First-principles data

compound  symmetry  system  experimental value  functional  remark  result
Hf<sub>5</sub>C<sub>2</sub>N<sub>3</sub>  R-3m, rhombohedral  (0001)-plane biaxial strain: +2.4%  -  optB88-vdW  -  calculated bandgap energy 0.00 eV
Ti4MoCN4  Imm2  +2.25% uniaxial strain along [010], other dimensions held  -  PBE  -  nearest-neighbor distance averaged over all atoms 2.129 Å; smallest first-neighbour distance of molybdenum 2.165 Å; longest Mo bond length in the first coordination shell 2.186 Å
germanium selenide  P6<sub>3</sub>mc, hexagonal  -  GeSe (Pnma): smallest direct gap = 1.15 eV (single crystal, room-temperature absorption)  GW (G0W0@PBEsol)  -  calculated E<sub>g</sub>^dir 1.645 eV
ordered Sn<sub>0.5</sub>Ge<sub>0.5</sub>Se  -  two-dimensional structure  -  MS2  -  electron affinity 3.98 eV
SnZrSe<sub>4</sub>  -  two-dimensional structure, same cell size and shape as TiSnSe<sub>4</sub>  -  WC  -  work function Φ 5.62 eV
GaAuTe<sub>2</sub>  P4/nmm, tetragonal  (001)-plane biaxial strain: +1.5%  -  PBE  doubtful  E(ε) − E(0) 4.711 meV/atom
ordered GaSe<sub>0.5</sub>S<sub>0.5</sub>  R3m, rhombohedral  under +2.25% shear between [1-100] and [0001]  -  PBE+D3(BJ)  -  wavenumber of the lowest-lying optical phonon at the Brillouin zone centre (negative if imaginary) 61.71 cm⁻¹
ZnGeN2  P21/c  -  ZnGeN2 (alloy, P63mc): refractive index = 2.35 (film, at 632.8 nm, rutile prism coupling)  PBEsol  -  wavenumber of the lowest-lying optical phonon at the Brillouin zone centre (negative if imaginary) 99.16 cm⁻¹; mean electronic dielectric constant ε<sub>∞</sub> 5.853; mean long-wavelength refractive index 2.419
Pb<sub>3</sub>Ge<sub>5</sub>  Pmm2, orthorhombic  -  -  PBEsol  -  atomic volume 29.1 Å3/atom
AlFe<sub>3</sub>O<sub>6</sub>  R3, rhombohedral  +1.6% uniaxial deformation along [0001]  -  rigid-ion Morse (force field)  -  atomic volume 9.2 Å3/atom
titanium dioxide  Pnma, orthorhombic  -  TiO2 (phase not stated): formation enthalpy = -938.7 kJ/mol (298 K)  rSCAN  -  ΔH<sub>f</sub> -3.31 eV/atom
Zn<sub>3</sub>CuO<sub>4</sub>  Cm, monoclinic  -  -  PBE  -  D(E) averaged from about 0.2 eV below to about 0.2 eV above E<sub>F</sub> 0.387 states/eV per atom; near-E<sub>F</sub> spin polarization -70.10 %; largest atomic spin magnetic moment 0.564 Bohr magnetons
LuF3  P-3m1  at 12 GPa  -  GW (G0W0@PBE)  doubtful  calculated E<sub>g</sub>^dir 7.401 eV
NiPt<sub>2</sub>CoSi<sub>4</sub>  Pm, monoclinic  -  -  PBE  -  smallest first-neighbour distance of platinum 2.439 Å; longest Pt bond length in the first coordination shell 2.927 Å
ordered Sn<sub>0.25</sub>Ge<sub>0.625</sub>Si<sub>0.125</sub>  I-42m, tetragonal  (001)-plane biaxial strain: +2%  -  PBEsol  -  atomic volume 25.8 Å3/atom
CsH<sub>2</sub>SbO<sub>4</sub>  P2<sub>1</sub>, monoclinic  -  -  MACE-MPA-0 (machine-learned potential)  -  wavenumber of the lowest-lying optical phonon at the Brillouin zone centre (negative if imaginary) 32.02 cm⁻¹
ordered AlSb<sub>0.25</sub>As<sub>0.75</sub>  Pmm2, orthorhombic  -  -  PBEsol  -  transverse elastic wave velocity in the polycrystal 3.057 km/s; Debye temperature Θ<sub>D</sub> from the average sound velocity 349.2 K
MoSSe  P-6m2  -  -  PBE+D3(BJ)  -  wavenumber of the lowest-lying optical phonon at the Brillouin zone centre (negative if imaginary) 33.40 cm⁻¹
In<sub>3</sub>BiO<sub>6</sub>  R3, rhombohedral  -  -  PW91  -  direction-averaged hole mass m<sub>h</sub> (harmonic mean) 2.526 m0
wurtzite ZnS  P63mc  -  shear modulus = 33.3 GPa (single crystal), Young's modulus = 87.3 GPa (single crystal), C11 = 122 GPa (single crystal, ultrasonic), C12 = 60 GPa (wurtzite (2H), single crystal, 298 K), C13 = 50.9 GPa  PBE+D3  -  G<sub>Hill</sub> 34.33 GPa; VRH-averaged elastic modulus E 90.00 GPa; elastic stiffness coefficient c<sub>11</sub> 127.9 GPa; elastic stiffness coefficient c<sub>12</sub> 60.77 GPa; elastic stiffness coefficient c<sub>13</sub> 46.09 GPa
In3GaN4  Pm  -  -  SevenNet-0 (machine-learned potential)  -  ΔH<sub>f</sub> -0.06 eV/atom
MnBaPAs  I4/mmm, tetragonal  pressurized to 1 GPa  -  PBEsol  -  calculated bandgap energy 0.00 eV
SrLaZnTaO6  F-43m  -  -  r²SCAN  -  calculated E<sub>g</sub>^dir 3.960 eV
MgZnO2  Cm  -2% uniaxial strain along [100]  -  rigid-ion Morse (force field)  -  E(ε) − E(0) 1.144 meV/atom; applied uniaxial stress (σ > 0 for tension) -1.454 GPa
ZnHg<sub>2</sub>S<sub>2</sub>Se  I-4m2, tetragonal  -  -  PBEsol  doubtful  G<sub>Hill</sub> 17.37 GPa; VRH-averaged elastic modulus E 47.68 GPa; elastic stiffness coefficient c<sub>11</sub> 91.31 GPa; elastic stiffness coefficient c<sub>12</sub> 38.45 GPa; elastic stiffness coefficient c<sub>13</sub> 55.21 GPa; elastic stiffness coefficient c<sub>33</sub> 79.67 GPa
PtTaS<sub>2</sub>Se<sub>2</sub>  P-3m1, trigonal  (0001)-plane biaxial strain: +0.5%  -  MS2  -  D(E) averaged from about 0.2 eV below to about 0.2 eV above E<sub>F</sub> 0.323 states/eV per atom
PtRb<sub>2</sub>C<sub>2</sub>  P-3m1, trigonal  -  -  GW (G0W0@PBE)  -  calculated bandgap energy 1.56 eV
KLaZr2O6  P4/mmm  at 5 GPa  -  PBE  -  electron effective mass 0.56 m0
hexagonal lanthanum oxide  -  +3% biaxial strain in (0001), no Poisson relaxation  -  PBE  -  nearest-neighbor distance averaged over all atoms 2.504 Å; smallest first-neighbour distance of oxygen 2.428 Å; longest O bond length in the first coordination shell 2.807 Å
Nb<sub>2</sub>TaN<sub>3</sub>  P-6m2, hexagonal  (0001)-plane biaxial strain: +2.25%  -  PBE  -  D(E) averaged from about 0.2 eV below to about 0.2 eV above E<sub>F</sub> 0.104 states/eV per atom
SnNiRhMn  F-43m, cubic  (111)-plane biaxial strain: +1%  -  PBEsol  -  lattice parameter a 6.138 Å; mass density 9.631 g/cm3; nearest-neighbor distance averaged over all atoms 2.619 Å; smallest first-neighbour distance of nickel 2.610 Å; longest Ni bond length in the first coordination shell 2.674 Å; ε<sub>zz</sub> (z normal to the (111) plane) -0.742 %
AuB3P3  Pm  -  -  PET-MAD-S 1.6 (machine-learned potential)  -  atomic volume 16.5 Å3/atom